DFT results

## S2Sc5Se2Si (#12)
PBEsol results
bulk modulus: 94 GPa

## Al2Co3Mo3 (#155)
r²SCAN+rVV10 results
density of states within about 0.2 eV of the Fermi level: 0.845 states/eV per atom

## CuFeCo4Se8 (I-4m2), neutral Se vacancy (next to 3 Co and 1 Fe), 28-atom cell
r2SCAN results
remark: not the ground state
density of states within about 0.4 eV of the Fermi level: 0.370 states/eV per atom
spin polarisation near the Fermi level: -10.32 %
net spin moment of the cell: 9.935 μB
largest spin moment on one atom: 3.423 μB

## wurtz-stannite Ag2CdS4Si, Bi substituting for Si, 1 in 4
r²SCAN+D3(BJ)-ATM results
computed widest gap near the Fermi level: 1.298 eV
computed gap between filled and empty levels: 0.220 eV
lab value: undoped Ag2CdS4Si (Pmn21): band gap 2.56 eV (powder, diffuse reflectance)

## (010)-oriented N6ScZr5 surface (#12), 4.8 Å film
LDA results
work function: 3.46 eV

## AsCu3Pd4 (#139), neutral vacant Cu site (next to 4 As, 2 Cu and 8 Pd), 32-atom cell
HSE06 results
density of states within about 0.4 eV of the Fermi level: 0.284 states/eV per atom

## (110)-oriented Cu2Hf3Rh surface (#123), 9.2 Å film
r2SCAN results
surface energy: 1.76 J/m2

## Mo3TaW5 (#2), Hf substituting for Ta, 1 in 4
MACE-MPA-0 (machine-learned potential) results
substitution energy: 0.29 eV

## S9SeSn4Ti (#8), two-dimensional structure, 1 layer
r²SCAN+D3(BJ) results
electron affinity: 5.80 eV

## Au4In3Sb (#8)
PBEsol results
volume: 21.1 Å³/atom

## NbO8Ti3 (#71), neutral vacant O site (site 2 of 3), 36-atom cell
HSE06 results
remark: doubtful: the run may have ended in a false, metastable or unconverged electronic or spin state
density of states within about 0.4 eV of the Fermi level: 0.324 states/eV per atom

## Pt2RuSi6Zr6 (#71)
PET-OMAD-S (machine-learned potential) results
bulk modulus: 157 GPa

## MoSe2Te2W (#156)
r2SCAN results
computed gap between filled and empty levels: 0.165 eV

## AcSe2Tl (#166)
r2SCAN results
computed smallest direct gap: 2.295 eV

## (001)-oriented cerium fluorosulfide surface (#129), 13.8 Å film
r2SCAN results
surface energy: 0.55 J/m2

## AuCaZn3 (#63)
LDA results
remark: doubtful: it includes the strain energy of another functional's geometry
formation energy: -0.31 eV/atom

## As4Ga4InSb (#8)
HSE06 results
computed smallest direct gap: 0.693 eV

## zinc-blende AlAs (F-43m)
SOGGA11 results
computed widest gap near the Fermi level: 0.989 eV
computed gap between filled and empty levels: 0.989 eV
lab value: band gap 2.23 eV (4 K)

## (10-10)-oriented Fe6Ge2Si surface (#189), 22.3 Å film
PBEsol results
mean distance to the nearest neighbour: 2.352 Å
distance between the film's outermost nuclei: 20.94 Å
shortest distance between two atoms: 2.252 Å

## C3Cu2S3 (#2), Cd substituting for Cu (site 3 of 3), 1 in 8
r2SCAN results
lattice constant a: 3.993 Å
lattice constant b: 8.184 Å
lattice constant c: 8.404 Å
mean distance from the doped site to its 3 nearest neighbours: 2.560 Å
change in volume per atom: 3.164 %

## ordered GeS0.25Se0.75, two-dimensional structure
PBEsol results
electron affinity: 3.41 eV

## thorium(IV) nitride (#166), neutral vacant Th site (6-fold site), 28-atom cell
optB88-vdW results
computed gap between filled and empty levels: 0.000 eV

## kotulskite (palladium monotelluride) (#194), Ir substituting for Pd, 1 in 16
vdW-DF-C09 results
remark: doubtful: it includes the strain energy of another functional's geometry
substitution energy: 1.08 eV

## ordered ZnSe0.2Te0.8 (#119)
LDA results
hole mass (harmonic mean over directions): 0.178 m_e